Computed values

## GdIr₂ (Fd-3m), r²SCAN-relaxed geometry
RPA results
heat of formation: -0.77 eV atom⁻¹
expt.: formation enthalpy = -210 kJ/mol (powder, direct synthesis calorimetry)